r2SCAN meta-GGA gives Hg3Cd2STe4 in Cm (-2.4% [010] uniaxial strain) an a-axis length of 23.69 angstrom, a b-axis length of 4.450 angstrom, a cell parameter along the c axis of 6.513 angstrom, a theoretical density of 6.886 g/cm^3, a mean distance to the closest neighbouring atom of 2.717 angstrom and a distance from cadmium to the closest atom in its first coordination shell of 2.545 angstrom.
r²SCAN+rVV10 predicts that SnLiAs in R-3m has an a-axis length of 4.199 angstrom, a cell parameter along the c axis of 25.87 angstrom, a theoretical density of 5.060 g/cm^3 and a mean distance to the closest neighbouring atom of 2.675 angstrom.
r2SCAN meta-GGA predicts that RuLaK2O6 in Fm-3m has an a-axis length of 8.489 angstrom, a theoretical density of 4.498 g/cm^3 and a mean distance to the closest neighbouring atom of 2.153 angstrom.
r2SCAN meta-GGA predicts that CaH2 in Fm-3m has an a-axis length of 5.421 angstrom, a theoretical density of 1.755 g/cm^3, a mean distance to the closest neighbouring atom of 2.347 angstrom and an average bond length from H to its 4 closest atoms of 2.347 angstrom. In the lab, CaH2 (Pnma) shows a density of 1.9 g/cm³ (298 K).
r2SCAN meta-GGA gives BiTeF in P6_3mc an a-axis length of 4.173 angstrom, a cell parameter along the c axis of 11.10 angstrom, a theoretical density of 7.052 g/cm^3, a mean distance to the closest neighbouring atom of 2.699 angstrom, a distance from bismuth to the closest atom in its first coordination shell of 2.548 angstrom and a longest center-to-vertex distance in the Bi coordination polyhedron of 2.548 angstrom.
r2SCAN meta-GGA gives Al2AuTi in P4/mmm an a-axis length of 4.050 angstrom, a cell parameter along the c axis of 3.831 angstrom, a theoretical density of 7.896 g/cm^3 and a mean distance to the closest neighbouring atom of 2.787 angstrom.
GGA-PBEsol gives Au2SnSb in R-3m an a-axis length of 4.010 angstrom, a cell parameter along the c axis of 19.43 angstrom, a theoretical density of 11.68 g/cm^3 and a mean distance to the closest neighbouring atom of 2.825 angstrom.
r2SCAN meta-GGA predicts that Rh2Ta in P2_1/m has an a-axis length of 3.803 angstrom, a b-axis length of 3.928 angstrom, a cell parameter along the c axis of 6.310 angstrom, a theoretical density of 14.29 g/cm^3, a mean distance to the closest neighbouring atom of 2.671 angstrom and an average bond length from Rh to its 12 closest atoms of 2.762 angstrom.
HSE06+D3 gives Cu2TeBr6 in R-3 an a-axis length of 6.854 angstrom, a cell parameter along the c axis of 19.96 angstrom, a theoretical density of 4.504 g/cm^3, a mean distance to the closest neighbouring atom of 2.415 angstrom, a distance from tellurium to the closest atom in its first coordination shell of 2.725 angstrom and a longest center-to-vertex distance in the Te coordination polyhedron of 2.725 angstrom.
r2SCAN meta-GGA gives AlGaSc3N5 in I4mm an a-axis length of 3.104 angstrom, a cell parameter along the c axis of 21.80 angstrom, a theoretical density of 4.769 g/cm^3 and a mean distance to the closest neighbouring atom of 2.125 angstrom.
HSE06 hybrid DFT gives Zn3HgMgS5 in R3m an a-axis length of 3.932 angstrom, a cell parameter along the c axis of 48.50 angstrom, a theoretical density of 4.459 g/cm^3 and a mean distance to the closest neighbouring atom of 2.379 angstrom.
r2SCAN meta-GGA gives PtWZr6 in I4/mmm (-0.8% [110] uniaxial strain) an a-axis length of 4.696 angstrom, a cell parameter along the c axis of 15.01 angstrom, a theoretical density of 9.294 g/cm^3, a mean distance to the closest neighbouring atom of 2.925 angstrom, a distance from zirconium to the closest atom in its first coordination shell of 2.875 angstrom and a longest center-to-vertex distance in the Zr coordination polyhedron of 3.861 angstrom.
HSE06 hybrid DFT predicts that HgCdS2 in R3m (at 6 GPa) has an a-axis length of 4.064 angstrom, a cell parameter along the c axis of 39.72 angstrom, a theoretical density of 6.614 g/cm^3, a mean distance to the closest neighbouring atom of 2.485 angstrom, a distance from cadmium to the closest atom in its first coordination shell of 2.480 angstrom and a longest center-to-vertex distance in the Cd coordination polyhedron of 2.483 angstrom.
r2SCAN meta-GGA gives HgCu2SiS4 in Pmn2_1 an a-axis length of 7.610 angstrom, a b-axis length of 6.447 angstrom, a cell parameter along the c axis of 6.266 angstrom, a theoretical density of 5.229 g/cm^3, a mean distance to the closest neighbouring atom of 2.232 angstrom and an average bond length from Si to its 4 closest atoms of 2.147 angstrom. Experimentally, it has a = 7.592, b = 6.484, c = 6.269 Å (cell quoted from ICSD entry 627928, on the paper's own axes) and a density of 5.2271 g/cm³ (orthorhombic, X-ray density).
r²SCAN+D3(BJ) gives TiSn2S3Se3 in P3m1 an a-axis length of 3.663 angstrom, a cell parameter along the c axis of 18.07 angstrom, a theoretical density of 4.890 g/cm^3 and a mean distance to the closest neighbouring atom of 2.571 angstrom.
GGA-PBEsol gives Cd2MgSeTe2 in C2 an a-axis length of 7.505 angstrom, a b-axis length of 4.452 angstrom, a cell parameter along the c axis of 10.11 angstrom, a theoretical density of 5.734 g/cm^3, a mean distance to the closest neighbouring atom of 2.737 angstrom and an average bond length from Se to its 4 closest atoms of 2.687 angstrom.
r2SCAN meta-GGA predicts that Ga3InSb3As in Pmm2 (+1.5% [100] uniaxial strain) has an a-axis length of 4.393 angstrom, a b-axis length of 8.692 angstrom, a cell parameter along the c axis of 6.063 angstrom, a theoretical density of 5.481 g/cm^3, a mean distance to the closest neighbouring atom of 2.604 angstrom and a distance from arsenic to the closest atom in its first coordination shell of 2.500 angstrom.
r2SCAN meta-GGA predicts that Al2GaP3 in Imm2 has an a-axis length of 3.866 angstrom, a b-axis length of 11.60 angstrom, a cell parameter along the c axis of 5.463 angstrom, a theoretical density of 2.937 g/cm^3, a mean distance to the closest neighbouring atom of 2.366 angstrom and a distance from aluminum to the closest atom in its first coordination shell of 2.366 angstrom.
GGA-PBEsol gives AgNaF2 in C2/m an a-axis length of 5.645 angstrom, a b-axis length of 3.261 angstrom, a cell parameter along the c axis of 6.803 angstrom, a theoretical density of 4.655 g/cm^3, a mean distance to the closest neighbouring atom of 2.088 angstrom and an average bond length from Ag to its 2 closest atoms of 2.033 angstrom.
r2SCAN meta-GGA predicts that Mg3Zn2O5 in Immm (at 6 GPa) has an a-axis length of 2.964 angstrom, a b-axis length of 4.182 angstrom, a cell parameter along the c axis of 14.79 angstrom, a theoretical density of 5.138 g/cm^3, a mean distance to the closest neighbouring atom of 2.076 angstrom and a distance from zinc to the closest atom in its first coordination shell of 2.091 angstrom.
GGA-PBEsol gives Cs2Li3I5 in C2/m an a-axis length of 16.51 angstrom, a b-axis length of 4.652 angstrom, a cell parameter along the c axis of 10.74 angstrom, a theoretical density of 4.102 g/cm^3, a mean distance to the closest neighbouring atom of 2.957 angstrom and a cell angle beta (conventional cell) of 115.2 deg. As measured, it has a = 16.668, b = 4.721, c = 10.987 Å (on the paper's own axes).
r2SCAN meta-GGA predicts that B2NP in P-4m2 (+2% isotropic strain within the (001) plane) has an a-axis length of 2.960 angstrom, a cell parameter along the c axis of 4.101 angstrom, a theoretical density of 3.078 g/cm^3, a mean distance to the closest neighbouring atom of 1.759 angstrom, a distance from nitrogen to the closest atom in its first coordination shell of 1.712 angstrom and a longest center-to-vertex distance in the N coordination polyhedron of 1.712 angstrom.
r2SCAN meta-GGA predicts that AlGaPSb in Pmm2 has an a-axis length of 4.102 angstrom, a b-axis length of 4.104 angstrom, a cell parameter along the c axis of 5.820 angstrom, a theoretical density of 4.227 g/cm^3, a mean distance to the closest neighbouring atom of 2.468 angstrom and a distance from aluminum to the closest atom in its first coordination shell of 2.418 angstrom.
r2SCAN meta-GGA predicts that AlGa2NP2 in I-4m2 has an a-axis length of 3.648 angstrom, a cell parameter along the c axis of 15.36 angstrom, a theoretical density of 3.938 g/cm^3, a mean distance to the closest neighbouring atom of 2.195 angstrom, a distance from nitrogen to the closest atom in its first coordination shell of 2.075 angstrom and a longest center-to-vertex distance in the N coordination polyhedron of 2.075 angstrom.
r2SCAN meta-GGA gives GaBAs2 in R3m (at 2.5 GPa) an a-axis length of 3.662 angstrom, a cell parameter along the c axis of 18.28 angstrom, a theoretical density of 5.407 g/cm^3, a mean distance to the closest neighbouring atom of 2.163 angstrom, a distance from boron to the closest atom in its first coordination shell of 2.057 angstrom and a longest center-to-vertex distance in the B coordination polyhedron of 2.209 angstrom.
HSE06 hybrid DFT predicts that Ba3SeTe2 in Immm has an a-axis length of 4.870 angstrom, a b-axis length of 6.930 angstrom, a cell parameter along the c axis of 14.67 angstrom, a theoretical density of 5.004 g/cm^3 and a mean distance to the closest neighbouring atom of 3.410 angstrom.
r2SCAN meta-GGA gives Ag2CdSiS4 in Pmn21 (-2.4% biaxial strain in the (010) plane) an a-axis length of 7.465 angstrom, a b-axis length of 7.252 angstrom, a cell parameter along the c axis of 6.448 angstrom, a theoretical density of 4.609 g/cm^3, a mean distance to the closest neighbouring atom of 2.276 angstrom and a distance from silicon to the closest atom in its first coordination shell of 2.122 angstrom. In the lab, Ag2CdSiS4 (Pmn21) shows a = 7.957 Å (single crystal, 294 K, single-crystal X-ray diffraction, on the paper's own axes).
r2SCAN meta-GGA gives Cd2GeSiAs4 in I-42m an a-axis length of 5.673 angstrom, a cell parameter along the c axis of 12.29 angstrom, a theoretical density of 5.253 g/cm^3 and a mean distance to the closest neighbouring atom of 2.462 angstrom.
GGA-PBEsol predicts that Co6ZnGaSn4 in P6/mmm has an a-axis length of 5.089 angstrom, a cell parameter along the c axis of 8.417 angstrom, a theoretical density of 8.476 g/cm^3 and a mean distance to the closest neighbouring atom of 2.551 angstrom.
GGA-PBEsol predicts that RuRh3 in P-6m2 has an a-axis length of 2.689 angstrom, a cell parameter along the c axis of 8.615 angstrom, a theoretical density of 12.61 g/cm^3 and a mean distance to the closest neighbouring atom of 2.639 angstrom.
HSE06 hybrid DFT predicts that SnB2TiS6 in R-3 (+0.5% isotropic strain within the (0001) plane) has an a-axis length of 6.010 angstrom, a cell parameter along the c axis of 19.49 angstrom, a theoretical density of 3.110 g/cm^3, a mean distance to the closest neighbouring atom of 1.984 angstrom, a distance from sulfur to the closest atom in its first coordination shell of 1.813 angstrom and a longest center-to-vertex distance in the S coordination polyhedron of 1.813 angstrom.
r2SCAN meta-GGA gives LiSr2AgP2 in P-6m2 an a-axis length of 4.391 angstrom, a cell parameter along the c axis of 8.198 angstrom, a theoretical density of 4.269 g/cm^3 and a mean distance to the closest neighbouring atom of 2.773 angstrom.